{"formula": "GaAsO4", "sg": "I41/amd", "experimental value": "GaAsO4 (P3121): volume = 13.63 Å³/atom (293 K, diffraction)", "xc": "MS0", "volume [Å³/atom]": 10.5}
{"formula": "tetragonal C5Si4Ti", "sg": "#119", "xc": "PBEsol", "remark": "without LO-TO splitting", "highest zone-center phonon frequency [cm-1]": 880}
{"formula": "monoclinic Ag2Al2SSe2Te", "sg": "#5", "case": "-1% biaxial strain in the (001) plane", "xc": "B1WC", "calculated band gap [eV]": 2.26}
{"formula": "orthorhombic B3N2P", "sg": "#63", "xc": "r2SCAN50", "remark": "doubtful: the cells may differ in a second way, such as a distortion that only some of them made, so their differences needn't come from the stated change", "calculated band gap [eV]": 3.73}
{"formula": "tetragonal GaTaW2", "sg": "#123", "case": "on the lattice of TaV2Ga", "xc": "r2SCAN", "resistivity from phonons at 300 K (in the basal plane) [μΩ cm]": 29.86, "resistivity from phonons at 300 K (along c) [μΩ cm]": 13.93, "electron-phonon coupling constant λ": 0.451, "electrons' mean free path at 300 K [nm]": 5.253}
{"formula": "rhombohedral Al3As6Ga4P", "sg": "#160", "case": "+3% uniaxial strain along [0001], other dimensions held", "xc": "SevenNet-0 (machine-learned potential)", "lowest optical phonon at the zone centre (negative if imaginary) [cm⁻¹]": 33.90}
{"formula": "trigonal CoLaO6Po", "sg": "#149", "xc": "PET-MAD-S 1.6 (machine-learned potential)", "lowest optical phonon at the zone centre (negative if imaginary) [cm⁻¹]": 99.45}
{"formula": "Ni3S", "sg": "Cmcm", "case": "+4.5% biaxial strain in the (001) plane", "xc": "r2SCAN", "longest distance from Ni to its first shell of neighbours [Å]": 2.256, "strain normal to the (001) plane [%]": -8.462}
{"formula": "rhombohedral C2GeSi", "sg": "#160", "case": "+0.5% uniaxial strain along [0001]", "xc": "r2SCAN", "lowest optical phonon at the zone centre (negative if imaginary) [cm⁻¹]": 178.1, "mean lattice thermal conductivity at 300 K [W/(m K)]": 193.4, "lattice thermal conductivity across the c axis at 300 K [W/(m K)]": 221.7, "lattice thermal conductivity along the c axis at 300 K [W/(m K)]": 136.9, "mean lattice thermal conductivity at 300 K with a single isotope of each element [W/(m K)]": 251.4}
{"formula": "tetragonal AgIr7", "sg": "#123", "case": "-1% biaxial strain in the (110) plane", "xc": "r2SCAN", "lattice constant a [Å]": 2.722, "lattice constant c [Å]": 15.55, "density [g/cm³]": 20.95, "mean distance to the nearest neighbour [Å]": 2.671, "shortest distance from Ir to its first shell of neighbours [Å]": 2.638, "longest distance from Ir to its first shell of neighbours [Å]": 2.877}
{"formula": "trigonal NaO9Rb2Ta3", "sg": "#164", "xc": "MACE-MPA-0+D3(BJ) (machine-learned potential)", "elastic constant C44 [GPa]": 133.2, "Poisson's ratio (Hill average)": 0.240, "longitudinal speed of sound in a polycrystal [km/s]": 6.755, "transverse speed of sound in a polycrystal [km/s]": 3.949, "elastic Debye temperature [K]": 554.2}
{"formula": "monoclinic MgNi2O3", "sg": "#12", "xc": "PBEsol", "shear modulus (Hill average) [GPa]": 95.42, "Young's modulus (Hill average) [GPa]": 246.6, "largest spin moment on one atom [μB]": 1.367, "Poisson's ratio (Hill average)": 0.292, "longitudinal speed of sound in a polycrystal [km/s]": 7.435, "transverse speed of sound in a polycrystal [km/s]": 4.029}
{"formula": "orthorhombic AgAu6Pd", "sg": "#65", "xc": "PET-MAD-S 1.6 (machine-learned potential)", "formation energy [eV/atom]": -0.06}
{"formula": "Ta2ZnAl", "sg": "Amm2", "case": "+1% biaxial strain in the (001) plane", "xc": "PET-MAD-S 1.6 (machine-learned potential)", "energy relative to the unstrained cell [meV/atom]": 3.150, "mean in-plane stress, positive in tension [GPa]": 3.047}
{"formula": "tetragonal AgHg2InS4", "sg": "#121", "case": "+3% uniaxial strain along [001], other dimensions held", "xc": "PBEsol", "lowest optical phonon at the zone centre (negative if imaginary) [cm⁻¹]": 31.81}
{"formula": "monoclinic Pd2ScZn2", "sg": "#12", "xc": "r2SCAN+SOC", "density of states within about 0.2 eV of the Fermi level [states/eV per atom]": 0.382}
{"formula": "HgZn3SeTe3", "sg": "R3m", "xc": "GW (G0W0@HSE06)", "calculated band gap [eV]": 0.96}
{"formula": "Co2NiIn3", "sg": "P4/mmm", "xc": "PBEsol+DMFT", "largest lasting moment of a d shell in the paramagnet [μB]": 0.470, "largest instantaneous moment of a d shell [μB]": 1.432, "mass enhancement of the quasiparticles": 1.833}
{"formula": "rhombohedral AlIn3Se6", "sg": "#146", "xc": "r2SCAN", "volume [Å³/atom]": 24.4}
{"formula": "triclinic BiBrCl5HgRb", "sg": "#1", "xc": "r2SCANh", "calculated band gap [eV]": 3.93}
{"formula": "B2PSb", "sg": "C2/m", "xc": "PET-OMat-S (machine-learned potential)", "remark": "without LO-TO splitting", "highest zone-center phonon frequency [cm-1]": 415}
{"formula": "Hg6BeS2Se5", "sg": "R3m", "xc": "r2SCAN", "volume [Å³/atom]": 26.7}
{"formula": "TiNb2Mn", "sg": "Immm", "xc": "MACE-MPA-0 (machine-learned potential)", "bulk modulus [GPa]": 177}
{"formula": "rock-salt AsSn", "sg": "#225", "case": "at 3 GPa", "xc": "PET-OMAD-S (machine-learned potential)", "bulk modulus [GPa]": 83}